Simulation summary

According to r2SCAN, triclinic copper zirconium oxide Cu₂Zr₂O₅ (No. 2) has a formation energy of -2.6 eV per atom.

At the r2SCAN level, Sr5Sn2Ge (Fmmm) shows a formation energy of -0.7 eV per atom.

At the r2SCAN+rVV10 level, BAsO3Se (P-1) shows a formation energy of -1.6 eV per atom.

At the r2SCAN+rVV10 level, triclinic MgSO₄·4H₂O (No. 1) shows a formation energy of -1.4 eV per atom. Measurements on MgH8SO8 (P21/c) find a formation enthalpy of -2499 kJ/mol (powder, 298.15 K, solution calorimetry in water).

According to r2SCAN+U, Cs3FeI4BrF (Pc) has a formation energy of -1.5 eV per atom.

At the r2SCAN level, rhombohedral BeCuSCl (No. 160) shows a formation energy of -0.9 eV per atom.

At the r2SCAN level, orthorhombic intermetallic BaSr₃Pt₃Au₂ (No. 63) shows a formation energy of -0.8 eV per atom.

According to r2SCAN+U, monoclinic magnesium vanadium oxide MgVO₂ (No. 12) has a formation energy of -2.5 eV per atom.